crystal, space group, case, theory, volume [A^3/atom], experiment
Nd1 O3 V1, "Pm-3m, cubic", -, DFT (PBEsol), 11.0, volume = 11.77 Å³/atom (diffraction)
rock-salt ZnTe, Fm-3m, -, DFT (PBEsol), 22.7, ZnTe (F-43m): volume = 28.22 Å³/atom (diffraction)
Al1 F6 K1 Rb2, "Fm-3m, cubic", -, TPSS, 17.1, -
cubic perovskite KBiO3, Pm-3m, -, PET-OMat-S (machine-learned potential), 15.8, -
Fe2 Lu1 O4, "R-3m, rhombohedral", without spin polarization, DFT (PBEsol), 10.9, Fe2 Lu1 O4 (R-3m): volume = 12.34 Å³/atom (diffraction)
Cd2 Se1 Te1, "R3m, rhombohedral", "(0001) biaxial strain, ε = +2.4%", bond-order (force field), 31.6, -
Mg3 S2 Se1, "P-3m1, trigonal", "(11-20) biaxial strain, ε = +2%", PET-MAD-S 1.6 (machine-learned potential), 19.1, -
H2 K1 Na1 Te2, "Pm, monoclinic", -, PET-MAD-S 1.6 (machine-learned potential), 27.4, -
Mo2 S5 Se3 W2, "Pm, monoclinic", -, PET-OMat-S+D3(BJ) (machine-learned potential), 18.5, -
PdSi, Pm-3m, at 1.5 GPa, PET-OMat-S (machine-learned potential), 14.1, PdSi (Pnma) at ambient pressure: volume = 14.65 Å³/atom (diffraction)
monoclinic HfO2, P21/c, -, PET-OMAD-S (machine-learned potential), 11.3, volume = 11.53 Å³/atom (diffraction)
Ti2InN, P63/mmc, -1.5% uniaxial strain along [0001], PET-OMAD-S (machine-learned potential), 13.9, -